Computed values

| crystal | space group | system | theory | remark | result | observed |
|---|---|---|---|---|---|---|
| CdO | Fm-3m, no. 225 | - | DFT-LDA | - | volume 12.6 Å³ per atom | volume = 12.94 Å³/atom (diffraction) |
| HfSi | Cmcm, no. 63 | - | DFT (r2SCAN) | - | volume 16.8 Å³ per atom | HfSi (Pnma): volume = 16.97 Å³/atom (diffraction) |
| InIr2Sc | Fm-3m, no. 225 | keeping the ScNi2In lattice | DFT (r2SCAN) | - | resistivity at 300 K 6.4 μΩ cm | - |
| NiCoPdPt | Imma, no. 74 | - | DFT (r2SCAN) | - | volume 13.2 Å³ per atom | - |
| CoSnCl5F | P1 | at 1 GPa | HISS | - | volume 21.0 Å³ per atom | - |
| S | P3221, no. 154 | uniaxial strain ε = +0.75% along [0001] | HSE06+D3 | - | calculated band gap 3.36 eV | unstrained S (Fddd): band gap = 2.65 eV (298 K) |
| Zn2Cd3Se3STe | Cm, no. 8 | uniaxially strained by +2% along [010], zero transverse strain | CHGNet 0.3.0+D3(BJ) (machine-learned potential) | - | lowest optical phonon at the zone centre (negative if imaginary) 22.87 cm⁻¹ | - |
| PdFeScZr | I4/mmm, no. 139 | - | hybrid DFT (HSE06) | doubtful | energy of formation -0.48 eV per atom | - |
| Al3Zr3Si2C4 | P-3m1, no. 164 | - | AM05 | - | energy of formation -0.25 eV per atom | - |
| Au3CuAg4Sb4 | I-42m, no. 121 | - | TPSS | doubtful: it includes the strain energy of another functional's geometry | energy of mixing from AgCuSb and AgAuSb in the P4/nmm structure 5.623 meV/atom | - |
| AlZnCa4 | P4/mmm, no. 123 | - | SCAN+rVV10 | - | calculated band gap 0.00 eV | - |
| Cu2InScO4 | C2/m | - | LDA+U | - | calculated smallest direct gap 1.486 eV | - |
| TiNiSi4 | P4/mmm | +1.6% biaxial strain in the (100) plane, other dimensions held | DFT (r2SCAN) | - | resistivity at 300 K 17.4 μΩ cm | - |
| ordered Si0.5Ge0.125Sn0.375 | P2, no. 3 | - | DFT (r2SCAN) | without LO-TO splitting | top optical phonon 420 cm⁻¹ | - |
| PtTe5 | P2/m, no. 10 | - | HSEsol | - | bulk modulus 44 GPa | - |
| PbAgLiF6 | P312, no. 149 | - | SevenNet-0 (machine-learned potential) | - | elastic constant C44 5.42 GPa; Poisson's ratio (Hill average) 0.421; longitudinal speed of sound in a polycrystal 2.710 km/s; transverse speed of sound in a polycrystal 1.001 km/s; elastic Debye temperature 137.3 K | - |
| Ga2Se2Te | R3m | on the lattice of Sb2Se2Te | EV93 | - | density of states within about 0.2 eV of the Fermi level 0.328 states/eV per atom | - |
| NiPt | R-3m | on the lattice of RuPt | DFT (r2SCAN) | - | mean distance to the nearest neighbour 2.603 Å; mean distance from the Ni site to its 12 nearest neighbours 2.659 Å | - |
| Li2HgSiSe4 | I-4 | - | DFT (PBEsol) | - | lowest optical phonon at the zone centre (negative if imaginary) 39.41 cm⁻¹; mean electronic relative permittivity 6.334; long-wavelength refractive index (mean over directions) 2.517 | - |
| Na2LuScSeS3 | Pm | - | r2SCAN+SOC | - | energy of formation -2.03 eV per atom | - |
| PtTeO4 | I-4, no. 82 | - | DFT (PBEsol) | - | elastic constant C44 15.41 GPa; Poisson's ratio (Hill average) 0.312; longitudinal speed of sound in a polycrystal 2.834 km/s; transverse speed of sound in a polycrystal 1.482 km/s; elastic Debye temperature 199.9 K | - |
| MgGeN2 | R-3m, no. 166 | ε_biax = +3% in the (10-10) plane | r2SCAN0 | - | calculated smallest direct gap 4.981 eV | MgGeN2 (Pna21): band gap = 4.28 eV (film, optical transmittance) |
| LiAg9 | P4/mmm, no. 123 | - | r2SCAN+SOC | doubtful | density of states within about 0.2 eV of the Fermi level 0.243 states/eV per atom | - |
| Ge2O3 | P21/c, no. 14 | - | DFT (PBEsol) | - | static permittivity 23.2 | - |
| BeTe | Fm-3m, no. 225 | - | hybrid DFT (HSE06) | doubtful: it includes the strain energy of another functional's geometry | energy relative to the zinc blende structure 582.8 meV/atom | - |
| InCu2Ca | Fm-3m, no. 225 | - | DFT (PBEsol) | - | bulk modulus 72 GPa | - |
| AlZn2LiSe4 | I-42m, no. 121 | - | DFT (PBEsol) | without LO-TO splitting | top optical phonon 370 cm⁻¹ | - |
| Zn2AuMg | P4/mmm, no. 123 | - | DFT-LDA | - | density of states within about 0.2 eV of the Fermi level 0.299 states/eV per atom; mean Fermi velocity 11.65 10⁵ m/s | - |
| CuW7 | C2/m, no. 12 | - | DFT (r2SCAN) | - | resistivity at 300 K 15.4 μΩ cm | - |
| AuIn3P4 | I-42m, no. 121 | - | r2SCAN+SOC | - | density of states within about 0.2 eV of the Fermi level 0.511 states/eV per atom | - |
| ZnHfF6 | R-3 | - | r2SCAN+D3(BJ) | - | lowest optical phonon at the zone centre (negative if imaginary) 112.0 cm⁻¹; mean electronic relative permittivity 2.260; long-wavelength refractive index (mean over directions) 1.504; birefringence (extraordinary less ordinary index) 0.013 | - |
| TiSc4O4 | I4/m, no. 87 | keeping the Sc4TiN4 lattice | MS2 | - | density of states within about 0.2 eV of the Fermi level 0.639 states/eV per atom | - |